Computed values

- Na<sub>2</sub>Au<sub>2</sub>TeSe in #99: PET-MAD-S 1.6 (machine-learned potential) volume 23.6 Å³/atom
- TiHfCN in #160: PET-OMat-S (machine-learned potential) formation energy -1.39 eV/atom
- HfSnS4 in P-3m1, at 0.5 GPa: PBEsol electron effective mass 0.42 m_e
- cubic lanthanum titanium trioxide in #221, at 3 GPa: PBEsol volume 11.8 Å³/atom [experiment: LaTiO3 (Pm-3m) at ambient pressure: volume 12.05 Å³/atom (diffraction)]
- LiMg<sub>2</sub>Ag in #225, +0.75% uniaxial strain along [111]: MACE-MPA-0 (machine-learned potential) energy relative to the unstrained cell 0.276 meV/atom, uniaxial stress, positive in tension 0.629 GPa
- BaCaNb<sub>2</sub>O<sub>6</sub> in #123: PBE density of states within about 0.2 eV of the Fermi level 0.239 states/eV per atom
- Cd<sub>6</sub>HgSeTe<sub>6</sub> in #8: PBEsol (remark: doubtful: the gap is so narrow that the bands may be inverted) electron effective mass 0.03 m_e
- rock-salt caesium fluoride, +4.5% biaxial strain in the (001) plane, other dimensions held: GW (G0W0 from PBEsol) calculated band gap 8.00 eV [experiment: unstrained CsF (rock salt, Fm-3m): band gap 9.8 eV (mostly low-temperature values)]
- ordered Mg<sub>0.5</sub>Zn<sub>0.5</sub>O in #123, -2.25% biaxial strain in the (100) plane: revPBE+D3(BJ) calculated smallest direct gap 2.988 eV [experiment: Mg0.5Zn0.5O (alloy, P63mc): band gap 4.5 eV (film)]
- Cu<sub>3</sub>In<sub>2</sub>GaSe<sub>6</sub> in #115, -0.5% biaxial strain in the (001) plane: PBEsol calculated band gap 0.00 eV
- CdGa<sub>2</sub>GeN<sub>4</sub> in #82, -1.5% biaxial strain in the (001) plane: WC calculated smallest direct gap 0.993 eV
- CaPbCrNbO<sub>6</sub> in #216: PBE density 6.539 g/cm³, mean distance to the nearest neighbour 2.138 Å, lattice constant a 7.915 Å, mean distance from the Ca site to its 12 nearest neighbours 2.798 Å
- Sn2CSi5 in Cmm2, at 1 GPa: PET-OMat-S (machine-learned potential) volume 20.5 Å³/atom
- SrNiO<sub>2</sub> in #63, spins alternating (001) planes: PBEsol calculated band gap 0.00 eV
- InGa3AlP5 in R3m: PET-OMat-S (machine-learned potential) shear modulus (Hill average) 43.56 GPa, Young's modulus (Hill average) 108.9 GPa, elastic constant C11 135.9 GPa, elastic constant C12 42.91 GPa, elastic constant C13 35.70 GPa, elastic constant C33 153.2 GPa
- Ga2Al3As5 in R3m: r²SCAN hole mass (harmonic mean over directions) 0.206 m_e
- LiPt<sub>2</sub>CuO<sub>6</sub> in #155: r²SCAN density of states within about 0.2 eV of the Fermi level 0.347 states/eV per atom, spin polarisation near the Fermi level -78.40 %, largest spin moment on one atom 0.586 μB
- Si<sub>7</sub>C in #38, -1.2% biaxial strain in the (001) plane: r²SCAN lattice constant a 3.600 Å, lattice constant b 7.267 Å, lattice constant c 10.49 Å, density 2.526 g/cm³, mean distance to the nearest neighbour 2.133 Å, shortest distance from Si to its first shell of neighbours 1.986 Å
- Ti<sub>2</sub>PbSnO<sub>6</sub> in #25: PBE magnetic moment 0.07 μB/atom
- Hf<sub>3</sub>MoC<sub>4</sub> in #166, +2.25% biaxial strain in the (0001) plane, other dimensions held: PBEsol calculated band gap 0.00 eV
- PtCoO<sub>2</sub> delafossite, +1% uniaxial strain along [0001]: PBEsol mean transverse strain -0.286 %
- CuCd<sub>5</sub>O<sub>6</sub> in #157: revTPSS (remark: doubtful) density of states within about 0.4 eV of the Fermi level 0.301 states/eV per atom, spin polarisation near the Fermi level -77.47 %
- Ba<sub>3</sub>HfTi<sub>2</sub>O<sub>9</sub> in #8, -2.25% biaxial strain in the (001) plane: MACE-MPA-0 (machine-learned potential) volume 13.3 Å³/atom
- cassiterite (tin(IV) oxide), +2.25% shear strain between [100] and [001]: GW (G0W0 from PBE) calculated band gap 1.73 eV [experiment: unstrained SnO2 (tetragonal, P42/mnm): band gap 3.54 eV (300 K)]
- Cr<sub>3</sub>Fe<sub>3</sub>Ge<sub>2</sub> in #38: PBEsol density of states within about 0.2 eV of the Fermi level 0.916 states/eV per atom, spin polarisation near the Fermi level 1.19 %, largest spin moment on one atom 1.946 μB
- RhAl<sub>3</sub> in #221: PBEsol elastic constant C44 49.92 GPa, Poisson's ratio (Hill average) 0.345, longitudinal speed of sound in a polycrystal 6.312 km/s, transverse speed of sound in a polycrystal 3.067 km/s, elastic Debye temperature 422.8 K
- Hf2ZrNb2N5 in I4mm, -0.8% biaxial strain in the (100) plane: PBE density of states within about 0.2 eV of the Fermi level 0.351 states/eV per atom, mean in-plane stress, positive in tension -4.429 GPa
- TaWMoAl in #216: SevenNet-l3i5 (machine-learned potential) formation energy -0.10 eV/atom
- gallium monophosphide in #187: WC calculated band gap 0.00 eV [experiment: GaP (zincblende, F-43m): band gap 2.25 eV (300 K)]
- CoNiGeSi in P4mm: PBEsol (remark: doubtful) density of states within about 0.2 eV of the Fermi level 0.474 states/eV per atom
- CuBiTe<sub>2</sub> in #156: PET-OMat-S (machine-learned potential) lowest optical phonon at the zone centre (negative if imaginary) 12.87 cm⁻¹
- silicon(IV) oxide in #122: LDA (remark: without LO-TO splitting) highest zone-center phonon 1121 cm-1 [experiment: SiO2 (rutile (stishovite), P42/mnm): highest zone-centre phonon 967 cm⁻¹ (Raman scattering)]